Calculated properties

Crystal  Symmetry  System  experiment  Method  Remark  Computed band-gap energy [eV]
monoclinic TaBiBa2O6  -  -  TaBiBa2O6 (R-3): band gap = 3.2 eV (film, 40 nm, optical absorption)  evGW0@PBEsol  -  3.61
cubic Cs2NaZnF6 (cesium sodium zinc fluoride)  No. 225  -  -  HSE06  -  0.00
orthorhombic Ag3Pd3InSb (silver palladium indium antimonide)  No. 44  (010) plane strained biaxially by +2.4%, remaining dimensions unchanged  -  HSE06  -  0.00
monoclinic Nb2WSe6 (niobium tungsten selenide)  No. 12  -  -  rVV10  -  0.00
TaW5Mo  Fmm2  -  -  LDA  -  0.00
rhombohedral H4GeNCl3  No. 146  lattice parameters set to H4SnNCl3 values  -  DD-r²SCANH  -  5.27
hexagonal La2N (lanthanum nitride)  No. 186  -  -  PBEsol  -  0.00
monoclinic CaGa4O7 (calcium gallium oxide)  No. 15  +0.5% uniaxial deformation along [010]  -  HSE06  -  4.42
FeCo3Ge  Cmcm  at 2 GPa  -  HSE06  -  0.00
Ta2MoRe  Fm-3m  -  -  rSCAN  -  0.00
rhombohedral HfWSnS6 (hafnium tungsten tin sulfide)  No. 148  -  -  LDA  -  0.00
PbHfS3  R-3c  -  -  HSE06  -  1.95
orthorhombic SeO2 (selenium dioxide)  No. 26  +1% (010) biaxial strain  -  rev-vdW-DF2  doubtful: it relaxed to a cell whose proportions differ from the given one's by over 8%  3.34
1T-tantalum diselenide  -  -  TaSe2 (phase not stated): band gap = 0 eV (a metal, no gap)  HSE06+D3(BJ)  -  0.00
orthorhombic intermetallic BaSrMg2In6  No. 21  (001) plane strained biaxially by -4.5%, remaining dimensions unchanged  -  HSE06  -  0.00
triclinic HgZn4SeTe4  No. 1  +1.6% (001) biaxial strain  -  r²SCAN0  -  2.33